r2SCAN run on Rb2CuAuCl2Br4 (I4/mmm), Se_Br, 1 in every 12 substituted finished: length of lattice vector a = 7.488 Å, unit-cell parameter c = 10.72 Å, mean dopant-site bond length (CN = 2) = 2.493 Å, change in cell volume per atom = -0.074 %
r2SCAN+D3(BJ) run on Mo2S2SeTe (P3m1), Cl substituting for Se, 1 in 4 finished: length of lattice vector a = 3.295 Å, unit-cell parameter c = 12.81 Å, mean dopant-site bond length (CN = 3) = 2.531 Å, change in cell volume per atom = -0.157 %
r2SCAN run on BaAuGe2 (Cmcm) finished: length of lattice vector a = 4.809 Å, b lattice parameter = 18.36 Å, unit-cell parameter c = 4.476 Å, ρ_calc = 8.062 g cm⁻³, nearest-neighbor distance averaged over all atoms = 2.811 Å, min. internuclear distance = 2.603 Å
r2SCAN run on B6P5Sb (Cm), S_P (site 4 of 5), 1 in every 10 substituted finished: length of lattice vector a = 17.02 Å, b lattice parameter = 3.294 Å, unit-cell parameter c = 5.745 Å, mean dopant-site bond length (CN = 4) = 2.022 Å, change in cell volume per atom = -0.070 %
r2SCAN run on CrPt12Pd3 (P4/mmm), Fe_Pt (site 2 of 5), doped with 8.33% iron finished: length of lattice vector a = 3.909 Å, unit-cell parameter c = 15.63 Å, mean dopant-site bond length (CN = 12) = 2.728 Å, change in cell volume per atom = -0.974 %
r2SCAN run on Pd4Zn2GaSn (P4/mmm), Cd_Zn (14-fold site), 1 in every 8 substituted finished: length of lattice vector a = 4.324 Å, unit-cell parameter c = 6.522 Å, mean dopant-site bond length (CN = 14) = 2.962 Å, change in cell volume per atom = 1.280 %
r2SCAN run on Ba2CaSnSe4 (P2/m), Br_Se (next to 3 Ba, 1 Ca and 2 Sn), 1 in every 16 substituted finished: length of lattice vector a = 7.692 Å, b lattice parameter = 4.513 Å, unit-cell parameter c = 7.810 Å, mean dopant-site bond length (CN = 6) = 3.321 Å, change in cell volume per atom = 0.770 %
HSE06 run on SrAg2GeS4 (I222), Na_Ag, 1 in every 8 substituted finished: length of lattice vector a = 6.858 Å, b lattice parameter = 6.994 Å, unit-cell parameter c = 7.668 Å, mean dopant-site bond length (CN = 5) = 2.869 Å, change in cell volume per atom = 0.532 %
r2SCAN run on Nb3V2N5 (P-6m2) finished: length of lattice vector a = 2.878 Å, unit-cell parameter c = 13.91 Å
r2SCAN run on A15 Mo3Pt (Pm-3n), Li_Mo, 1 in every 24 substituted finished: length of lattice vector a = 4.976 Å, mean dopant-site bond length (CN = 14) = 2.865 Å, change in cell volume per atom = -0.512 %
r2SCAN run on Na2AgSbBr6 (R3) finished: length of lattice vector a = 7.295 Å, unit-cell parameter c = 19.64 Å
r2SCAN run on ZrTiN2 (P3m1) finished: length of lattice vector a = 3.131 Å, unit-cell parameter c = 15.28 Å
HSE06 run on Mg3MnN3 (Cmcm), C_N (6-fold site), 1 in every 12 substituted finished: length of lattice vector a = 7.799 Å, b lattice parameter = 9.629 Å, unit-cell parameter c = 4.321 Å, mean nearest-neighbor distance dNN of the dopant site = 1.672 Å, change in cell volume per atom = 0.619 %
r2SCAN run on NiCo2Se4 (I41/amd), S_Se, 1 in every 16 substituted finished: length of lattice vector a = 6.924 Å, unit-cell parameter c = 9.794 Å, mean dopant-site bond length (CN = 4) = 2.247 Å, change in cell volume per atom = -0.987 %
r2SCAN run on YCuZnAl2 (I4mm) finished: length of lattice vector a = 4.065 Å, unit-cell parameter c = 10.65 Å
r2SCAN run on Hf3ZrN2 (C2/m), O substituting for N (next to 4 Hf and 2 Zr), 1 in 12 finished: length of lattice vector a = 11.80 Å, b lattice parameter = 3.241 Å, unit-cell parameter c = 11.22 Å, mean dopant-site bond length (CN = 6) = 2.304 Å, change in cell volume per atom = -0.162 %
PBEsol run on Y3Rh2Sn, thin (101)-oriented layer, ≈10-Å-thick layer, indices in the ordered crystal's lattice basis finished: length of lattice vector a = 3.386 Å, b lattice parameter = 11.74 Å, nearest-neighbor distance averaged over all atoms = 2.837 Å, geometric thickness (center to center of the outermost atoms) = 8.006 Å
r2SCAN run on ordered Sn0.0625Ge0.875Si0.0625 (P3m1), N_Ge (site 13 of 14), doped with 7.14% nitrogen finished: length of lattice vector a = 4.007 Å, unit-cell parameter c = 25.74 Å, mean dopant-site bond length (CN = 4) = 2.238 Å, change in cell volume per atom = -4.166 %
r2SCAN run on trirutile MgBi2O6, In_Mg, doped with 12.5% indium finished: length of lattice vector a = 4.859 Å, unit-cell parameter c = 9.826 Å, mean dopant-site bond length (CN = 6) = 2.142 Å, change in cell volume per atom = 1.349 %
r2SCAN run on MoPt2Cu (P4/mmm) finished: length of lattice vector a = 2.766 Å, unit-cell parameter c = 7.474 Å
r2SCAN run on YTi2Co3 (P4/mmm), Hf_Ti, 1 in every 8 substituted finished: length of lattice vector a = 3.102 Å, unit-cell parameter c = 9.574 Å, mean dopant-site bond length (CN = 8) = 2.658 Å, change in cell volume per atom = 5.693 %
r2SCAN run on ScZnGaO4 (Imma), Cd substituting for Ga, 1 in 4 finished: length of lattice vector a = 6.047 Å, b lattice parameter = 6.151 Å, unit-cell parameter c = 8.592 Å, mean dopant-site bond length (CN = 6) = 2.224 Å, change in cell volume per atom = 2.859 %
r2SCAN run on Hg4SSe3 (Pmn21) finished: length of lattice vector a = 8.639 Å, b lattice parameter = 7.496 Å, unit-cell parameter c = 7.085 Å
r2SCAN run on Ca3CoRhO6 (R-3c) finished: length of lattice vector a = 9.139 Å, unit-cell parameter c = 10.71 Å; vs lab value: a = 9.202, c = 10.73 Å